* Pb3SnS3Se (space group R3m): LAK calculated smallest direct gap 0.709 eV
* Mg3Cd3S2Se4 (space group P3m1): B3LYP calculated smallest direct gap 2.462 eV
* fluorite cadmium fluoride (space group Fm-3m), -2.25% uniaxial strain along [111]: TASK calculated smallest direct gap 5.861 eV; vs measured: unstrained CdF2 (Fm-3m): smallest direct gap = 8.7 eV
* SrAu2GeS2Se2 (space group C2): DD-RSH-CAM calculated smallest direct gap 2.324 eV
* SnGeSe4 (space group C2/m), +1.5% biaxial strain in the (100) plane: mBJ calculated smallest direct gap 0.803 eV
* Mg2ZnO3 (space group P-6m2): evGW@r2SCAN calculated smallest direct gap 5.495 eV
* strontium peroxide (space group Immm): hybrid DFT (HSE06) calculated smallest direct gap 4.426 eV
* AlSiTe (space group R-3m): hybrid DFT (HSE06) calculated smallest direct gap 1.927 eV